First-principles data

* graphite (C) (P63/mmc): rev-vdW-DF2 length of lattice vector a 2.468 Å, c lattice constant 6.596 Å, calculated density 2.292 g/cm^3, mean nearest-neighbour (NN) spacing 1.425 Å, mean layer spacing 3.298 Å; vs experiment: a = 2.461, c = 6.701 Å (hexagonal, 293 K), density 3.51 g/cm³ (hexagonal diamond, theoretical density)
* Ti2N2ClBr (Pmm2): PBE+D3(BJ) bulk modulus 47 GPa
* Co2Cu (I4/mmm), (110) surface, 3.6 Å film: EAM (force field) surface formation energy 1.95 J m⁻²
* Al1 Ga1 In4 Se3 Te3, 2D slab: DFT-PBEsol (remark: doubtful) ionisation energy 5.56 eV
* Sc3In2N5 (C2/m), (100) surface, 9.2 Å film: PBE0+D3(BJ) calculated bandgap 0.00 eV
* Mg1 Ni2 O4 (I4₁/a): DFT-PBEsol length of lattice vector a 5.841 Å, c lattice constant 8.072 Å, calculated density 4.962 g/cm^3, mean nearest-neighbour (NN) spacing 1.886 Å, average bond length from Mg to its 4 closest atoms 1.971 Å
* B1 Cs2 Ga1 Se6 (P2₁): DFT-PBE average bond length from B to its 4 closest atoms 2.075 Å, average bond length from Ga to its 4 closest atoms 2.449 Å
* (11-20) ordered Ga₀.₂Al₀.₈Sb surface (R3m), 4.4 Å thick layer: PET-MAD-S 1.6+D3(BJ) (machine-learned potential) surface formation energy 0.65 J m⁻²
* (100) As2 K2 Pd1 surface (Cmcm), 9.9 Å thick layer: DFT-PBE mean nearest-neighbour (NN) spacing 2.808 Å, extent of the slab's atomic coordinates along the surface normal 9.027 Å, minimum atomic pair distance r_min 2.460 Å
* D019 Ti3In (P63/mmc): DFT-PBEsol length of lattice vector a 5.834 Å, c lattice constant 4.733 Å; vs experiment: a = 5.92 Å (D0_19 (Ni3Sn type), 298 K, X-ray diffraction)
* ordered Sn₀.₅Ge₀.₅SSe (C2/m), 2D slab, 1-layer: r2SCAN+D3(BJ) cleavage energy E_cl 0.28 J m⁻²
* Bi1 In1 Se3 (C2/m): PBE+D3(BJ) mean layer spacing 9.334 Å
* Al1 N1 W2 (P6₃/mmc), C on the N site, 1 of 8 replaced: DFT-r2SCAN (remark: doubtful: it includes the strain energy of another functional's geometry) energy of substitution 0.58 eV
* (110) Heusler Ni₂MnSn surface, 8.6 Å thick layer: DFT-PBE surface formation energy 1.23 J m⁻²
* B1 N3 Zn3 (P4/mmm): DFT-PBE length of lattice vector a 3.067 Å, c lattice constant 7.992 Å, calculated density 5.498 g/cm^3, mean nearest-neighbour (NN) spacing 1.761 Å, average Zn nearest-neighbor distance 2.079 Å
* (100) alpha-MoGe₂ surface, 12.6 Å thick layer: DFT-PBEsol surface formation energy 2.05 J m⁻²
* wurtzite SiGe (P63mc), (11-20) surface, 3.9 Å film, hydrogen-capped: DFT-PBE centre-to-centre vertical distance between the film's highest and lowest atoms other than hydrogen 1.920 Å, closest contact distance among atoms other than hydrogen 2.402 Å
* cubic double perovskite Ba₂MgReO₆, neutral Ba vacancy defect, supercell size: 30 atoms, reference: pure elements: WC (remark: doubtful: it includes the strain energy of another functional's geometry) energy of formation 5.33 eV
* Ni3TeO6 (R3), Cl substituting for O (site 2 of 2), 1 in 24: DFT-PBEsol (remark: not the ground state) length of lattice vector a 5.148 Å, c lattice constant 13.83 Å, mean dopant-site bond length (CN = 4) 2.280 Å, per-atom volume change ΔV/V_0 3.164 %
* Ta1 W1, (010) thin film, parent-cubic {110} orientation, thickness of about 9 Å, with replacement of the outermost tantalum by aluminum: DFT-PBE N(E) within ~0.2 eV of E_F 0.821 states/eV per atom
* Janus SnSSe, 2D slab, 2 ML: r2SCAN+D3(BJ) calculated bandgap 1.11 eV; vs experiment: SnSSe (alloy, P-3m1): band gap 1.59 eV (nanostructure, diffuse reflectance)
* YMnAs2 (P4/nmm), (100) surface, 7.7 Å film: DFT-PBE N(E) within ~0.2 eV of E_F 0.580 states/eV per atom, spin polarisation in the vicinity of the Fermi level 0.77 %, maximum local spin moment 2.654 Bohr magnetons
* Pd3 Rb2 Se4 (Fddd): DFT-PBE (remark: doubtful: it includes the strain energy of another functional's geometry) E_f -0.69 eV per atom
* Si13 Sn1 (R3), Co on the Si site (site 4 of 5), 1 of 26 replaced: DFT (LDA) calculated largest gap near E_F 0.285 eV, calculated electronic gap between occupied and empty levels 0.000 eV
* Al1 Ga2 P3 (P3m1), neutral Ga interstitial, supercell of 36 atoms: revPBE (remark: doubtful) total magnetic moment per cell 0.078 Bohr magnetons, maximum local spin moment 0.003 Bohr magnetons
* NaLiNb2Br12 (Pc), sheet, 2 layers: HSE06@PBE (remark: doubtful) conduction band minimum below the vacuum level 4.58 eV
* zinc-blende GaP: DFT-PBEsol calculated bandgap 1.45 eV; vs experiment: band gap 2.25 eV (p-type)
* (001) B1 Cr1 surface (Cmcm), 4.4 Å thick layer: DFT-PBEsol (remark: doubtful: it includes the strain energy of another functional's geometry) surface formation energy 4.36 J m⁻²
* As2 Zr1 (Pnma): DFT-PBE N(E) within ~0.4 eV of E_F 0.189 states/eV per atom
* 4Hb-TaSe₂ (P6₃/mmc), 2D slab, 1-layer: r2SCAN+D3(BJ) (remark: doubtful: differences from other cells or methods may come from unequal k-meshes, smearings or other settings) cleavage energy E_cl 0.52 J m⁻²
* KZnBi (P4/nmm), Ga substituting for Zn, 25% Ga: DFT-r2SCAN length of lattice vector a 4.873 Å, c lattice constant 7.955 Å, mean dopant-site bond length (CN = 4) 2.907 Å, per-atom volume change ΔV/V_0 2.560 %
* ordered Sc₀.₂₅Al₀.₂₅Ga₀.₅N (R3m), neutral N vacancy defect (next to 6 Ga), biaxially strained by +0.8% in the (0001) plane, cell of 32 atoms: DFT-PBE mean outward NN displacement Δr around the defect 0.015 Å, maximum host-atom displacement Δr_max 0.240 Å